{"formula": "cubic As1 Na1 Sr1", "sg": "F-43m", "case": "(110) surface, slab thickness = 10.1 Å", "xc": "HSE06", "calculated smallest direct gap [eV]": 1.657}
{"formula": "trigonal As1 Sn4 Te7", "sg": "P-3m1", "case": "S_Te (site 4 of 4), 1 out of 21", "xc": "HSE06", "density of states within about 0.4 eV of the Fermi level [states/eV per atom]": 0.379}
{"formula": "A15 Mo3Al", "sg": "Pm-3n", "case": "In_Al, 1 out of 8", "xc": "HSE03", "density of states within about 0.4 eV of the Fermi level [states/eV per atom]": 0.390}
{"formula": "Y4NbN5", "sg": "I4", "case": "(100) surface, 11.2 Å film", "xc": "r2SCAN+SOC", "work function [eV]": 2.06}
{"formula": "CuGeAsSe", "sg": "R3m", "case": "(11-20) surface, 5.9 Å film", "xc": "BEEF-vdW", "calculated band gap [eV]": 0.00}
{"formula": "tetragonal Mo1 Ta5 W4", "sg": "P4/mmm", "xc": "PBEsol", "density of states within about 0.2 eV of the Fermi level [states/eV per atom]": 0.680, "shear modulus (Hill average) [GPa]": 81.75, "Young's modulus (Hill average) [GPa]": 222.0, "elastic constant C11 [GPa]": 385.9, "elastic constant C12 [GPa]": 194.2, "elastic constant C13 [GPa]": 199.6}
{"formula": "tetragonal Ag8 Al1", "sg": "I4/mmm", "xc": "r2SCAN+SOC", "formation energy [eV per atom]": -0.02}
{"formula": "Si2GeSn", "sg": "Ama2", "case": "(100) surface, 6.0 Å film, hydrogen-capped", "xc": "sX-LDA", "calculated band gap [eV]": 1.57}
{"formula": "TaRu2Fe", "sg": "Fm-3m", "xc": "PBEsol", "remark": "doubtful: two programs disagree under PBEsol", "density of states within about 0.4 eV of the Fermi level [states/eV per atom]": 0.716}
{"formula": "hexagonal Pb1 Te1", "sg": "P63/mmc", "case": "(11-20) surface, slab thickness = 13.5 Å", "observed": "Pb1 Te1 (Fm-3m): electron affinity 4.7 eV", "xc": "HISS", "electron affinity [eV]": 3.81}
{"formula": "tetragonal Ga3 Ti12 Zn1", "sg": "P4/mmm", "case": "Ge_Ga (site 2 of 2), 1 out of 6", "xc": "PBEsol", "density of states within about 0.4 eV of the Fermi level [states/eV per atom]": 1.114}
{"formula": "hexagonal Co1 In1", "sg": "P6/mmm", "case": "(10-10) surface, slab thickness = 10.4 Å", "xc": "PET-OMat-S (machine-learned potential)", "surface energy [J/m²]": 1.19}
{"formula": "trigonal F6 Na2 Ti1", "sg": "P-31m", "observed": "F6 Na2 Ti1 (P-3m1): volume 13.93 Å³/atom (diffraction)", "xc": "SevenNet-0 (machine-learned potential)", "volume [Å³ per atom]": 13.5}
{"formula": "tetragonal Ge4 Ni1 Pt3 Ti4", "sg": "P-4m2", "case": "B_Ge (4-fold site), dopant: B, 12.5%", "xc": "HSE06", "calculated gap between filled and empty levels [eV]": 0.000}
{"formula": "cubic Ge3 P4", "sg": "P-43m", "case": "V_P^{0}, calculated in a cell of 28 atoms", "xc": "r2SCAN", "mean outward shift of the defect site's first shell of neighbours [Å]": -0.189, "largest shift of a host atom [Å]": 0.191}
{"formula": "GaAlB2P4", "sg": "Cm", "case": "(010) surface, 7.0 Å film", "xc": "HSE06", "calculated band gap [eV]": 1.41}
{"formula": "GeRhTe3", "sg": "R-3", "case": "sheet, 1 layer", "xc": "rVV10", "formation energy [eV per atom]": -0.11}
{"formula": "tetragonal Fe1 Ge1 Y1", "sg": "I4/mmm", "case": "(100) surface, slab thickness = 4.0 Å", "xc": "r2SCAN", "remark": "doubtful: it includes the strain energy of another functional's geometry", "surface energy [J/m²]": 1.44}
{"formula": "RuO2", "sg": "Pa-3", "case": "Ag substituting for Ru, 1 in 8", "xc": "LDA", "density of states within about 0.4 eV of the Fermi level [states/eV per atom]": 0.577}
{"formula": "Ca2HfO4", "sg": "Pbam", "case": "(100) surface, 11.4 Å film", "xc": "HISS", "electron affinity [eV]": 2.91}
{"formula": "orthorhombic Ba1 Mg4 Pd1", "sg": "Pmma", "case": "Mg_Pd^{0}, calculated in a cell of 24 atoms", "xc": "PBEsol", "density of states within about 0.4 eV of the Fermi level [states/eV per atom]": 0.605}
{"formula": "tetragonal Al1 Co1 V2", "sg": "I4/mmm", "xc": "r2SCAN+rVV10", "density of states within about 0.4 eV of the Fermi level [states/eV per atom]": 0.752, "spin polarisation near the Fermi level [%]": -1.11, "largest spin moment on one atom [μB]": 0.954}
{"formula": "cubic Ru1 Ta3", "sg": "Fm-3m", "case": "(110) surface, slab thickness = 9.0 Å", "xc": "r2SCAN", "surface energy [J/m²]": 2.76}
{"formula": "Ti2Ru3Ni2Al3", "sg": "P4mm", "case": "neutral Ni vacancy (next to 8 Al, 4 Ni and 2 Ru), 40-atom cell, from the pure elements", "xc": "HSE06", "remark": "doubtful: it includes the strain energy of another functional's geometry", "formation energy [eV]": 1.92}